Calculated properties

Calculations on FeAgSb6 (C2/m) with HSE06 yield a size of the largest magnetic moment inside any iron atomic sphere of 2.16 μB.

With HSE06, we obtain for FeF2 (Pbcn) a size of the largest magnetic moment inside any iron atomic sphere of 3.48 μB. Measurements on FeF2 (rutile, P42/mnm) find an ordered moment of 3.93 μB (single crystal, for Fe, high-energy nonresonant magnetic x-ray diffraction).

Calculations on Cs2MoCl6 (Fm-3m) with HSE06 yield a size of the largest magnetic moment inside any molybdenum atomic sphere of 1.40 μB.

With HSE06, we obtain for NiAs-type CoSb (P63/mmc) a size of the largest magnetic moment inside any cobalt atomic sphere of 1.48 μB.

With HSE06, we obtain for Ni5Nb(PO4)6 (R3) a size of the largest magnetic moment inside any nickel atomic sphere of 1.85 μB and a size of the largest magnetic moment inside any oxygen atomic sphere of 0.35 μB.

With HSE06, we obtain for Na2LaCeF8 (I-4m2) a size of the largest magnetic moment inside any cerium atomic sphere of 0.95 μB.

Calculations on C2H2Cl2Cu2N3 (Pnna) with HSE06 yield a size of the largest magnetic moment inside any copper atomic sphere of 0.68 μB.

Calculations on Na5LiFe2(CO3)2(PO4)2 (Pm) with HSE06 yield a size of the largest magnetic moment inside any iron atomic sphere of 3.43 μB.